First-principles data

MACE-MPA-0+D3(BJ) (machine-learned potential) predicts that Al8Te2Se3S3 (space group P3m1, No. 156) has a cell volume per atom of 24.9 Å3/atom.
In experiments on CrN (Fm-3m), the ordered moment is 2.4 μB (for Cr, in the orthorhombic phase below the Néel point, by neutron diffraction). LDA (VWN) gives rock salt chromium nitride (space group Fm-3m, No. 225) (remark: not the ground state) a DOS near E_F (about ±0.2 eV) of 1.310 states/eV per atom, a mean Fermi speed of 2.244 10⁵ m/s, a spin polarisation near the Fermi level of 60.21 % and a largest on-site spin moment of 1.920 μ_B.
PBE+U predicts that Eu2Fe17C3 (space group R-3m, No. 166) has a formation energy of 0.05 eV/atom.
PBEsol gives a free-standing 2D crystal of MoW3Se8 (+2% biaxial strain in its plane) an ionization energy of 5.29 eV.
PBEsol gives Mg3ZnTe4 (space group Cmmm, No. 65) a cell volume per atom of 25.3 Å3/atom.
r²SCAN predicts that Ba2RuTaO6 (space group P4/mmm, No. 123) has a cell volume per atom of 13.4 Å3/atom.
MACE-MPA-0 (machine-learned potential) predicts that AgAl (space group R-3m, No. 166) (-1% uniaxial strain along [1-100]) has a cell volume per atom of 16.8 Å3/atom.
PBEsol predicts that TaNb2P3 (space group C2, No. 5) has a formation energy of -1.09 eV/atom.
PBEsol gives In2GaAlO6 (space group Cm, No. 8) (+2% biaxial strain in the (001) plane) a conduction-band effective mass of 0.21 mₑ.
PBEsol gives TaNbN2 (space group P-6) (-1.6% biaxial strain in the (0001) plane) a calculated E_gap of 0.00 eV.
mBJ gives Ni2GeO4 (nickel germanate) (space group Fd-3m, No. 227) (+1.5% biaxial strain in the (001) plane, other dimensions held) a magnetic moment per atom of 0.57 μB per atom.
r2SCAN+D3(BJ) gives Au4SnIn (space group R3) (at 8 GPa) a calculated E_gap of 0.00 eV.
GW (G0W0@PBEsol) gives BaSrMgTeO6 (space group F-43m, No. 216) a calculated E_gap of 4.51 eV.
PBE gives PtNi2Si6 (space group P-3m1, No. 164) a cell volume per atom of 14.5 Å3/atom.
LDA predicts that CrGa4 (space group Im-3m, No. 229) has a cell volume per atom of 17.0 Å3/atom.
GFN1-xTB (tight binding) predicts that GeSi7C8 (space group Cm, No. 8) has a hole effective mass m_h* harmonically averaged over directions of 1.058 mₑ.